compound & space group & case & lab value & method & remark & compression modulus [GPa] \\
\hline
BaSrOS & P4/mmm & - & - & GGA-PBE & - & 53 \\
Ba2BiTaS6 & Fm-3m, cubic & under 4 GPa & - & MACE-MPA-0 (machine-learned potential) & - & 66 \\
TaNb2C3 & Immm, orthorhombic & - & - & PET-OMat-S (machine-learned potential) & - & 295 \\
Au & - & - & bulk modulus = 167 GPa (fcc, commercial purity) & MACE-MPA-0 (machine-learned potential) & - & 135 \\
HfTa2C3 & C2/m, monoclinic & - & - & PET-OMat-S (machine-learned potential) & - & 286 \\
half-Heusler MgCuBi & - & - & - & r²SCAN+D3(BJ) & - & 68 \\
Cu & - & - & bulk modulus = 140 GPa (fcc) & GGA-PBEsol & - & 165 \\
KScHf2O6 & Amm2, orthorhombic & - & - & MACE-MPA-0 (machine-learned potential) & - & 133 \\
Cd3SeTe2 & I-4m2, tetragonal & - & - & MACE-MPA-0 (machine-learned potential) & - & 35 \\
MoRuN2 & P-3m1, trigonal & - & - & MACE-MPA-0 (machine-learned potential) & - & 317 \\
Sc2YN3 & I4/mmm, tetragonal & - & - & PET-OMAD-S (machine-learned potential) & - & 182 \\
Lu2In2AlGaN6 & Pm & - & - & MACE-MPA-0+D3(BJ) (machine-learned potential) & - & 205 \\
CaZnCo2Al8 & Cmmm, orthorhombic & - & - & MACE-MPA-0 (machine-learned potential) & - & 79 \\
YScInN3 & P3m1, trigonal & - & - & MACE-MPA-0 (machine-learned potential) & - & 159 \\
Pt3NiSi4 & P21/m, monoclinic & - & - & PET-OMat-S (machine-learned potential) & - & 171 \\
ordered Mg0.75Cd0.25 & Pm-3m, cubic & lattice fixed to that of Mg3Tm & - & GGA-PBEsol & - & 18 \\
TiSiO4 & F-43m, cubic & - & - & GGA-PBE & - & 112 \\
Ca4P2O & I4/mmm & - & - & r²SCAN & - & 67 \\
InGaAs2 & P3m1 & - & - & PET-OMat-S (machine-learned potential) & - & 49 \\
Ir & - & - & bulk modulus = 365.79 GPa (298 K) & GGA-PBE & - & 341 \\
Ni & - & - & bulk modulus = 188 GPa (fcc, 0 K) & GGA-PBEsol & - & 228 \\
ScGa2AlO6 & Cm, monoclinic & - & - & MACE-MPA-0 (machine-learned potential) & - & 136 \\
fluorite-type CuAl2 & Fm-3m & - & CuAl2 (I4/mcm): bulk modulus = 117 GPa (powder, equation of state fit) & GGA-PBE & - & 95 \\
B2NP & P-4m2, tetragonal & - & - & MACE-MPA-0 (machine-learned potential) & doubtful: it relaxed to a cell whose proportions differ from the given one's by over 8% & 167 \\